First-principles data

tetragonal GaIn3Sb4 (I-42m) | HSE06 | calculated band-gap energy 0.3 eV
rhombohedral Cd3BeTe3Se (R3m) | HSE06 | calculated band-gap energy 1.9 eV
monoclinic InKRb2Br4 (P2/m), +2% [001] uniaxial strain | HSE06 | calculated band-gap energy 3.9 eV
monoclinic Zn2MgCl6 (C2/m) | r2SCAN+D3(BJ) | calculated band-gap energy 5.1 eV
orthorhombic RbK3Cl4 (Cmmm) | DD-RSH-CAM | calculated band-gap energy 9.0 eV
orthorhombic TaSb2 (Immm) | HSE06 | calculated band-gap energy 0.0 eV; vs measured: TaSb2 (C2/m): band gap = 0 eV (a metal, no gap)
ScInAlN3 (P3m1), -0.75% uniaxial strain along [1-100] | HSE06 | calculated band-gap energy 2.8 eV
tetragonal Pd2VHfSi4 (P4/mmm) | LDA | calculated band-gap energy 0.0 eV
cubic Ca4H3F5 (P-43m) | HSE06 | calculated band-gap energy 6.3 eV
orthorhombic W5Ta (Cmmm) | HSE06 | calculated band-gap energy 0.0 eV
orthorhombic AlY2N3 (Immm) | HSE06 | calculated band-gap energy 1.7 eV
tetragonal In2CuSnAu2 (P-4m2) | PBEsol | calculated band-gap energy 0.0 eV